At the HSE06 hybrid DFT level, Ba5Se3STe (#44) shows an average distance between S and its 6 nearest neighbours of 3.290 Å.
According to DFT-LDA, a sheet of Ga4Se3S (Cm) (1 layer) (remark: doubtful) has an EA of 4.17 eV.
According to BEEF-vdW, a slab cut parallel to the (101) plane of LaY2Sc2 (about 12 Å thick (on the ordered crystal's own axes)) has a near-Fermi-level density of states (DOS, window half-width ≈ 0.2 eV) of 1.636 states/eV per atom.
According to HSE06 hybrid DFT, Ba2Sr4Te5S (P-1) has a ΔHf of -2.01 eV per atom.
At the M08-SO level, Bi substituting for Mg in wolframite-type MgWO4 (P2/c) (1 in 4) shows a theoretical E_LUMO − E_HOMO of 3.420 eV, a net magnetic moment of the simulation cell (spin only) of 1 μ_B and a largest on-site spin moment of 0.739 μ_B.
According to HSE06 hybrid DFT, In3Ga2As2Sb3(11-20) surface (#160) (8.8 Å film) has a VBM depth below vacuum of 5.04 eV.
At the r2SCAN meta-GGA level, As substituting for Bi in Ba2Bi (I4/mmm) (1 in 10) shows a near-Fermi-level density of states (DOS, window half-width ≈ 0.4 eV) of 0.518 states/eV per atom.
According to SevenNet-l3i5 (machine-learned potential), a neutral Au vacancy (site 4 of 5) in Au14AgAl (P4/mmm) (32-atom cell, from the pure elements) has an E_f of 0.32 eV.
At the HSEsol level, the (11-20) surface of Nb4AuSiC2 (P-6m2) (4.8 Å film) shows a vacuum work function of 4.06 eV.
At the r2SCAN+rVV10 level, a free-standing 2D crystal of Pt3SeS5 (#8) (1 layer) (remark: doubtful) shows a me* of 0.38 m0.
At the HSE06 hybrid DFT level, a slab cut parallel to the (110) plane of Au4Si (about 8 Å thick, with Cu for the outermost Au) shows an EA of 4.53 eV.
At the HSE06 hybrid DFT level, Sc4PtAu2Zn(11-20) surface (#166) (4.7 Å film) (remark: doubtful: it includes the strain energy of another functional's geometry) shows a surface energy of 1.25 J/m².
According to HSE12, NiAg2Al5(11-20) surface (#160) (5.7 Å film) has a theoretical bandgap of 0.00 eV.
At the MACE-MPA-0 (machine-learned potential) level, the (110) surface of ZrAg4 (I4/m) (18.5 Å film) shows a surface energy of 0.97 J/m².
According to rVV10+SOC, BaBePH (#156) has a V/N of 17.6 Å^3/atom.
According to HSE06 hybrid DFT, thallium at the aluminum position in Ca2Ni3AlSi4 (#115) (1 in 4) has a near-Fermi-level density of states (DOS, window half-width ≈ 0.4 eV) of 0.300 states/eV per atom.
At the HSE06+D3(BJ) level, bromine at the tellurium position (site 3 of 3) in Mo4S2Se3Te3 (#1) (1 in 6) (remark: doubtful: a missing or small moment may come from starting with too little spin, or none) shows a ΔE_sub of 0.66 eV.
At the vdW-DF-cx level, selenium at the lithium position in rhombohedral LN (#161) (1 in 8) shows a theoretical largest eigenvalue gap in the neighborhood of the Fermi level of 1.365 eV and a theoretical E_LUMO − E_HOMO of 0.000 eV. When undoped LiNbO3 (R3c) is measured, the band gap is 3.76 eV (powder, diffuse reflectance).
According to GGA-PBEsol, YPtAg(010) surface (#63) (19.0 Å film) has a vacuum work function of 2.65 eV.
According to GGA-PBEsol, tin at the rhodium position in A15 Nb3Rh (1 in 8) has a near-Fermi-level density of states (DOS, window half-width ≈ 0.4 eV) of 0.930 states/eV per atom.
At the WC level, zinc at the lithium position in Li3SrTa4O12 (#204) (1 in 6) shows a near-Fermi-level density of states (DOS, window half-width ≈ 0.4 eV) of 0.173 states/eV per atom.
According to MACE-MPA-0 (machine-learned potential), AgGaOS (#14) (remark: without LO-TO splitting) has a highest Γ-point phonon frequency of 674 cm^-1.
At the r2SCAN meta-GGA level, boron at the copper position in stannite CZGS (#121) (1 in 8) shows a ΔE_sub of 3.24 eV.
At the DFT-LDA level, the (100) surface of AgPbSeF (P4/nmm) (8.2 Å film) shows an EA of 3.87 eV.
According to GGA-PBEsol, tantalum at the titanium position (site 3 of 5) in Ti5Pd2NiSi8 (#6) (20% Ta) has a near-Fermi-level density of states (DOS, window half-width ≈ 0.4 eV) of 0.491 states/eV per atom.
According to HSE06 hybrid DFT, copper indium sulfide(010) surface (#33) (15.5 Å film) has a mean NN distance of 2.346 Å, a height difference between the highest and lowest nuclei in the film of 14.20 Å and a minimum atomic pair distance r_min of 2.235 Å.
According to optB88-vdW, a neutral indium-on-titanium antisite defect in Ti2Ir2In (#127) (30-atom cell, from the pure elements) (remark: doubtful: it includes the strain energy of another functional's geometry) has an E_f of 2.14 eV.
According to r2SCAN meta-GGA, a neutral vacancy on the nitrogen sublattice in Hf4InGeN2 (#187) (32-atom cell, from the pure elements) has an E_f of 4.29 eV.
At the PBEsol+DMFT level, Mn4FeNi5 (#10) shows a largest long-lived d-shell local moment in the paramagnetic state of 2.251 μ_B and a maximum instantaneous local moment of a d shell of 2.590 μ_B.
At the r2SCAN meta-GGA level, Pb5CdS6(010) surface (#12) (12.3 Å film) shows a surface energy of 0.35 J/m².
According to HSE06 hybrid DFT, V7Cr(100) surface (#139) (8.3 Å film) has a theoretical bandgap of 0.00 eV.
At the GGA-PBEsol level, Ag substituting for Rh (9-fold site) in ZrRhSn (P-62c) (1 in 12) shows a near-Fermi-level density of states (DOS, window half-width ≈ 0.4 eV) of 0.450 states/eV per atom.